Calculated properties

Cd2SeTe (space group R3m) by PBEsol (remark: doubtful: it includes the strain energy of another functional's geometry) → formation energy -0.44 eV/atom
CdHgSe2 (space group P3m1) by PET-OMat-S (machine-learned potential) → formation energy -0.41 eV/atom
lautite (CuAsS) by PET-OMat-S (machine-learned potential) → formation energy -0.18 eV/atom [experiment: formation enthalpy = -64.3 kJ/mol (at 298 K, by electromotive force measurements)]
WO3 (space group P4/nmm) by PBE → formation energy -2.17 eV/atom [experiment: WO3 (P21/c): formation enthalpy = -842.9 kJ/mol]
Mg2Li3NiIn2 (space group P-4m2) by PBE → formation energy -0.24 eV/atom
BiSbSTe2 (space group C2/m), 2D sheet, layer number N = 1 by MACE-MPA-0+D3(BJ) (machine-learned potential) → formation energy -0.21 eV/atom
ZnMgGeS4 (space group Imma) by PBEsol → formation energy -0.65 eV/atom
ordered Sn0.25Si0.75 (space group P3m1) by PET-OMat-S (machine-learned potential) → formation energy 0.15 eV/atom
tetragonal germanium disulfide (space group I-42d) by PET-OMat-S (machine-learned potential) → formation energy -0.33 eV/atom [experiment: GeS2 (phase not stated): formation enthalpy = -125.4 kJ/mol (298 K)]
beta-indium monoselenide, 2D sheet, layer number N = 1 by PBE+D3 (remark: doubtful: it includes the strain energy of another functional's geometry) → formation energy -0.50 eV/atom
Ge2Bi3SbTe8 (space group Pm) by rev-vdW-DF2 → formation energy -0.17 eV/atom
LuAlO3 (LuAP) (space group R3c) by PBE → formation energy -3.24 eV/atom
indium gallium aluminum phosphide In2GaAlP4 (space group P3m1) by PBE → formation energy -0.35 eV/atom
AlIn5N4P2 (space group Cm) by PET-MAD-S 1.6 (machine-learned potential) → formation energy -0.24 eV/atom
half-Heusler TiPtGe (space group F-43m) by r²SCAN → formation energy -0.98 eV/atom
Ga3In2N2As3 (space group Imm2) by PBE → formation energy -0.05 eV/atom